First-principles data

formula  symmetry  system  functional  remark  result  lab value
rutile (TiO2)  -  (001) plane strained biaxially by +0.75%  r²SCAN  -  lowest optical phonon at the zone centre (negative if imaginary) 97.31 cm⁻¹  -
Ti2MoCu3  P3m1  -  EAM (force field)  doubtful: it relaxed to a cell whose proportions differ from the given one's by over 8%; without LO-TO splitting  top optical phonon 271 cm-1  -
PbGaTe  R-3m, No. 166  (0001) plane strained biaxially by -1.5%  rev-vdW-DF2  -  volume 31.6 Å³/atom  -
ZrTiBa2O6  P4/mmm, No. 123  -  GGA-PBEsol  -  energy of formation -3.27 eV/atom  -
NiPtRu2  C2/m, No. 12  -  MACE-MPA-0 (machine-learned potential)  -  bulk modulus 258 GPa  -
Ga4Na  I4/mmm, No. 139  (001) plane strained biaxially by -2.4%  DFT-LDA  -  density of states within about 0.2 eV of the Fermi level 0.201 states/eV per atom  -
InMnBaF7  C2/c, No. 15  -  PBE+U  -  lattice constant a 9.931 Å; lattice constant b 9.953 Å; lattice constant c 7.860 Å; β of the conventional cell 127.9 °  -
AlGa2PAs2  Cm, No. 8  (001) plane strained biaxially by +1%  GFN1-xTB (tight binding)  -  volume 23.0 Å³/atom  -
GaB2N2P  Imm2  -  GGA-PBE  -  density of states within about 0.2 eV of the Fermi level 0.115 states/eV per atom  -
In3P2As  Cc, No. 9  [001] axis strained uniaxially by -0.5%  PBE0@PBE  -  calculated band gap 1.61 eV  -
TaSiCSn  Pmm2, No. 25  -1.5% uniaxial deformation along [001], cell otherwise fixed  GGA-PBE  -  density of states within about 0.2 eV of the Fermi level 0.634 states/eV per atom  -
Ta2O5  Cmmm, No. 65  (001) plane strained biaxially by +1.5%  r²SCAN0  -  calculated smallest direct gap 5.231 eV  unstrained Ta2O5 (Amm2): band gap = 4.0 eV (powder, diffuse reflectance)
PtSSe  -  free-standing 2D crystal, +1.6% equibiaxial in-plane strain  GGA-PBEsol  -  mean distance to the nearest neighbour 2.441 Å; height between the outermost atoms 2.458 Å; shortest distance from Pt to its first shell of neighbours 2.419 Å; longest distance from Pt to its first shell of neighbours 2.483 Å  -
cubic TaBiBa2O6  -  +2% uniaxial deformation along [001], cell otherwise fixed  GGA-PBE  -  energy relative to the unstrained cell 4.311 meV/atom; uniaxial stress, positive in tension 4.440 GPa  -
MgPbS2  R-3m, No. 166  -  GGA-PBEsol  -  density 5.716 g/cm³; mean distance to the nearest neighbour 2.716 Å; lattice constant a 3.897 Å; lattice constant c 19.59 Å; mean distance from the Mg site to its 6 nearest neighbours 2.645 Å  -
Al4Ag2NbMo  Pmm2, No. 25  (100) plane strained biaxially by -2.4%  GGA-PBE  -  density of states within about 0.2 eV of the Fermi level 0.615 states/eV per atom  -